Calculations on HfGe2 [Cmcm] with PET-OMAD-S (machine-learned potential) yield an atomic volume of 17.4 A^3/atom. Measurements on it find a volume of 18.03 Å³/atom (diffraction).